First-principles data

Formula  Space group  System  Method  Remark  Result  experiment
cubic Sr$_2$ScSbO$_6$  Fm$\bar{3}$m, cubic  -  HSE06  -  computed least direct gap 5.82 eV  -
tetragonal BaPtAl$_3$  I4mm, tetragonal  -  linear response in r2SCAN  -  electron-phonon coupling λ in r2SCAN 0.49  -
hexagonal KCdAs  P6$_3$/mmc, hexagonal  -  r2SCAN+rVV10  -  density 4.33 g/cm³; energy above competing phases 33 meV/atom; cohesive energy 2.29 eV/atom  -
Rb2GeF6  P-3m1  -  r2SCAN+rVV10  without LO-TO splitting  top optical phonon 608 cm-1  -
Tl2BeSiTe4  I-42m  -  r2SCAN+rVV10  -  energy of formation -0.3 eV/atom  -
cubic NaSbF$_6$  Fm$\bar{3}$m, cubic  gap: HSE06, wavelength: 589, thickness: 500  an independent-particle absorption spectrum (r2SCAN, shifted to HSE06's gap)  -  Abbe number 89.3  -
cubic Mg$_3$CdS$_4$  P$\bar{4}$3m, cubic  -  HSE06  -  computed least direct gap 3.77 eV  -
tetragonal SmPtSi  I4$_1$md, tetragonal  (110)-oriented surface  r²SCAN  -  work function 3.8 eV  -
cubic AsTe  Fm$\bar{3}$m, cubic  -  PBEsol, quasi-harmonic to first order  -  mean linear thermal expansion at 300 K by PBEsol 19.5 10⁻⁶/K; mean Grüneisen parameter at 300 K by PBEsol 2.50; thermal pressure coefficient at 300 K by PBEsol 4.10 MPa/K  -
marcasite-type RuP$_2$  -  -  Boltzmann equation in r2SCAN  -  mean lattice thermal conductivity at 300 K by the Boltzmann equation in r2SCAN 40.25 W/(m K); ratio of the lattice thermal conductivity in r2SCAN at 300 K in the best direction to that in the worst 1.0; lattice thermal conductivity in r2SCAN at 300 K in the worst direction 39.51 W/(m K); mean width of the phonons, as a share of their frequency, at 300 K by the Boltzmann equation in r2SCAN 0.4 %  -
Tl2HgGeSe4  I-42m  -  HSE06  -  computed least direct gap 1.17 eV  -
orthorhombic Nb$_3$GeN  Cmcm, orthorhombic  -  HSE06  -  computed band gap 0.0 eV  -
marcasite-type OsAs$_2$  -  -  r²SCAN  -  volume 17 Å³/atom  volume 16.66 Å³/atom (298 K, diffraction)
L21 ScPd$_2$Al  -  -  PBEsol  -  rise of pressure for each kelvin at fixed volume and 300 K by PBEsol 5.83 MPa/K  -
TmPt2Si2  I4/mmm  (103) surface  r²SCAN  -  work function 4.3 eV  -
rhombohedral Sc$_2$O$_3$  R$\bar{3}$c, rhombohedral  -  HSE06  -  computed least direct gap 6.18 eV  Sc2O3 (Ia-3): band gap 5.7 eV
Heusler Pd2ZrAl  Fm-3m  -  r²SCAN  -  net moment 0.0 μB/atom  -
SmPt2Si2  P4/nmm  -  r²SCAN  4f moments left out  net moment 0.0 μB/atom  -
tetragonal BaZnAl$_3$  I4mm, tetragonal  -  r²SCAN  -  coherence length without defects in r2SCAN 2328 nm; London penetration depth without defects in r2SCAN 51 nm; product of λ and the phonons' mean square energy 185.3 meV²; logarithmic mean energy of the phonons that couple in r2SCAN 17.2 meV  -
antiperovskite La3InN  Pm-3m  -  phonons alone in PBEsol, at 300 K  -  mean free path of electrons at 300 K 6.3 nm  -
tetragonal Tl$_2$HgSnSe$_4$  I$\bar{4}$2m, tetragonal  -  r2SCAN+rVV10  -  net moment 0.0 μB/atom  -
hexagonal KZnSb  P6$_3$/mmc, hexagonal  -  r²SCAN  -  electronic permittivity by r2SCAN 9.38  -
KInO2  R-3m  -  DD-r2SCANH with spin-orbit coupling  -  excess of the least direct gap over the band gap by DD-r2SCANH 0.15 eV  -
cubic Au$_2$HfAl  Fm$\bar{3}$m, cubic  -  PBEsol  -  rise of pressure for each kelvin at fixed volume and 300 K by PBEsol 5.86 MPa/K  -
cubic ZnSnF$_6$  Fm$\bar{3}$m, cubic  -  PBEsol  -  density 3.91 g/cm³  -
rhombohedral RbLuTe$_2$  R$\bar{3}$m, rhombohedral  -  G0W0 with spin-orbit coupling  -  computed band gap 2.4 eV  -
hexagonal KAgTe  P6$_3$/mmc, hexagonal  -  r2SCAN+rVV10  -  lowest optical vibration 42 cm⁻¹; highest vibration at Γ, with the longitudinal shift 161 cm⁻¹; frequency of K in step with its own copies 112.8 cm⁻¹  -
trigonal LaCuCdP$_2$  P3m1, trigonal  -  BEEF-vdW  -  energy of formation -0.7 eV/atom  -
tetragonal KCaAs  P4/nmm, tetragonal  -  r²SCAN  -  volume 33 Å³/atom  -
rhombohedral KGaO$_2$  R$\bar{3}$m, rhombohedral  -  r²SCAN  -  energy of formation -1.9 eV/atom  -
L21 Ru$_2$NbAl  -  -  PBEsol, fully quasi-harmonic  -  mean linear thermal expansion at 300 K in the full quasi-harmonic approximation by PBEsol 6.4 10⁻⁶/K  -
LiScO2  I41/amd  -  r²SCAN  -  energy of formation -3.2 eV/atom  -